DFT results

AlN (P4_2/mnm), +1.5% uniaxial strain along [110]
functional: DFT-PBEsol
theoretical smallest direct gap: 3.727 eV
measured: AlN (F-43m): smallest direct gap 5.93 eV (film, spectroscopic ellipsometry)

MgZn2O3 (P3m1)
functional: MS-B86bl
energy of formation: -1.70 eV per atom